DFT results

At the DFT-LDA level, the orthorhombic nickel germanide (100) surface (10.6 Å thick film) (remark: doubtful: it includes the strain energy of another functional's geometry) shows a surface energy of 2.23 J/m2. At the DFT (PBE) level, the tetragonal Nb2Cr2CN (110) surface in P4mm (8.5 Å thick film) (remark: doubtful: it includes the strain energy of another functional's geometry) shows a surface energy of 1.95 J/m2. At the DFT (PBEsol) level, the trigonal tellurium (0001) surface in P3121 (10.0 Å thick film) shows a mean distance to the nearest neighbour of 2.814 Å, a distance between the film's outermost nuclei of 7.330 Å and a shortest distance between two atoms of 2.741 Å. According to DFT (PBEsol), the monoclinic Sc2InGaN4 (010) surface in P21/m (4.7 Å thick film) has a mean distance to the nearest neighbour of 1.991 Å, a distance between the film's outermost nuclei of 3.371 Å and a shortest distance between two atoms of 1.829 Å. According to PBE+D3, the (0001) surface of beta-Si3N4 in P63/m (5.8 Å film) has a surface energy of 2.85 J/m2. In experiments on Si3N4 (phase not stated), the mean surface energy is 1.8 J/m² (clean powder). According to r2SCAN+rVV10, the marcasite-type copper diselenide (100) surface (10.0 Å thick film) has a work function of 5.15 eV. At the r2SCAN meta-GGA level, the (110) surface of zinc-blende AlP in F-43m (5.8 Å film) shows an ionization energy of 5.79 eV. According to HSE06@PBE, the trigonal MgCdZnO3 (11-20) surface in P3m1 (8.4 Å thick film) has an ionization energy of 6.79 eV. At the DFT-LDA level, a P substitutional on O (next to 1 W) in tetragonal MoWO6 in P4mm (doped with 8.33% phosphorus and biaxially strained by +1.5% in the (001) plane) (remark: doubtful: the moment doesn't fit the electron count, so bands are partly filled on this k-mesh) shows a net spin moment of the cell of 1.724 μB and a largest spin moment on one atom of 0.516 μB. At the DFT (PBEsol) level, TiTaSi4 in P2/c shows a volume of 14.0 Å³/atom. According to r2SCAN meta-GGA, the tetragonal Ca3H2I4 (100) surface in I4/mmm (8.9 Å thick film) has a surface energy of 0.15 J/m2. At the MACE-MPA-0 (machine-learned potential) level, monoclinic SnGe2Si2 in Cm shows an elastic Debye temperature of 309.0 K. At the DFT (PBEsol) level, a Ba substitutional on K in trigonal KAlSiO4 in P31c (25% Ba-doped) (remark: doubtful) shows a net spin moment of the cell of 0.440 μB and a largest spin moment on one atom of 0.039 μB. At the r2SCAN+D3(BJ) level, the hexagonal Li2MgPb (0001) surface in P63/mmc (4.3 Å thick film) shows a calculated smallest direct gap of 0.561 eV. At the r2SCAN+D4 level, a free-standing 2D crystal of In3Sb3SeS2Te6 (remark: doubtful) shows an electron affinity of 5.04 eV. At the MS2 level, a free-standing 2D crystal of monoclinic MoReS4 in Cm (2 ML) shows a density of states within about 0.2 eV of the Fermi level of 0.449 states/eV per atom. According to PBE+D3(BJ), a sheet of WMoS4 in Pmma (2 layers) has a calculated band gap of 1.20 eV. Measurements on WMoS4 (alloy, P63/mmc) find a band gap of 2.2 eV (1 layer, 300 K, scanning tunnelling spectroscopy). According to HSE06 hybrid DFT, orthorhombic SnGeO4 in Cmmm has a calculated band gap of 2.93 eV. According to DFT (PBE), the (001) surface of Fe in Fm-3m (3.4 Å film) has a density of states within about 0.2 eV of the Fermi level of 0.851 states/eV per atom and a spin polarisation near the Fermi level of -40.73 %. At the DFT (PBEsol) level, orthorhombic PdCu7 in Pmmm shows a density of states within about 0.4 eV of the Fermi level of 0.292 states/eV per atom. According to PBE+D3(BJ), P substituting for S (next to 2 Hf and 1 Ti) in HfTiS2Se2 in Pm (1 in 8) has a substitution energy of 2.22 eV. According to DFT-LDA, the rhombohedral Hg2AsI (11-20) surface in R3m (6.8 Å thick film) has an ionization energy of 5.68 eV. According to DFT-LDA, the (11-20) surface of TiSi3C4 in P3m1 (6.3 Å film) has an ionization energy of 5.15 eV. According to PBE+D3(BJ), the (10-10) surface of InBi in P63/mmc (3.6 Å film) has a work function of 4.19 eV. At the PBE+D3(BJ) level, a sheet of Pt4SeS7 in P3m1 (1 layer) (remark: doubtful) shows an ionization energy of 6.30 eV. According to optB88-vdW, orthorhombic Ru3Ni2Si10 in Immm has a calculated band gap of 0.00 eV. According to MACE-MPA-0 (machine-learned potential), the (010) surface of AlNbO4 in Pbcn (16.9 Å film) has a surface energy of 0.91 J/m2. At the DFT-LDA level, a neutral C interstitial in Hf3Cu4Ge2 in P-62m (27-atom cell) shows a largest shift of a host atom of 0.276 Å. At the LAK level, trigonal CdHgTe2 in P3m1 shows a calculated smallest direct gap of 0.214 eV. At the DFT-LDA level, cubic Mg2PbO4 in Fd-3m shows a volume of 11.5 Å³/atom. At the DFT (PBEsol) level, the cubic MoGe (001) surface in P213 (4.9 Å thick film) shows a work function of 4.60 eV. At the PBEsol+D3(BJ) level, cubic MgCdIn4O8 in F-43m shows a calculated band gap of 1.46 eV.